DFT results

| crystal | symmetry | case | experiment | functional | volume [Å³/atom] |
|---|---|---|---|---|---|
| ZrCd2 | Fd-3m, no. 227 | - | - | PW91 | 21.4 |
| Bi8Te9 | R-3m, no. 166 | +1.5% biaxial strain in the (0001) plane | unstrained Bi8Te9 (R-3m): volume 34.02 Å³/atom (diffraction) | PET-MAD-S 1.6+D3(BJ) (machine-learned potential) | 35.2 |